Calculated properties

TiSiC₂ in P3m1, no. 156 was studied in GGA-PBEsol (remark: doubtful), where its orientationally averaged effective hole mass (harmonic average) equals 1.011 mₑ.
Within HSE, H2NiO2 in P-3m1 is found to have a magnetic moment of 0.40 μ_B/atom.
An isolated sheet of SnMo₂WTe₈ (uniaxial strain of +0.75% in the sheet plane, transverse to the shortest primitive vector) was studied in PBE+D3(BJ), where its in-plane transverse strain equals -0.144 %.
cadmium dichloride in R-3m, no. 166 was studied in PET-OMat-S+D3(BJ) (machine-learned potential), where its volume equals 25.2 Å³ per atom. When CdCl2 (R-3m) is measured, the volume is 24.94 Å³/atom (diffraction).
Within GGA-PBEsol, cobalt monogermanide in Pm-3m, no. 221 is found to have a theoretical density of 9.133 g cm⁻³, a mean nearest-neighbor separation of 2.495 Å, a unit-cell parameter a of 2.881 Å and a mean bond length between the Ge site and its 8 nearest neighbours of 2.495 Å. Experimentally, CoGe (Ni3Sn4 type, C2/m) has a density of 8.24 g/cm³ (pycnometric).
Within PET-MAD-S 1.6 (machine-learned potential), Zn₃CdTe₄ in P-43m, no. 215 is found to have a bulk modulus B of 44 GPa.
Within GGA-PBE, WSnO₅ in Pmn2₁, no. 31 (+1.6% axial strain in the [001] direction) is found to have a calculated E_gap of 0.93 eV.
mercury gallium sulfide in Ama2, no. 40 (under biaxial strain of +2.4% in the (001) plane, other dimensions fixed) was studied in GGA-PBEsol, where its strain energy equals 5.847 meV/atom and its mean in-plane stress (negative in compression) equals 1.797 GPa.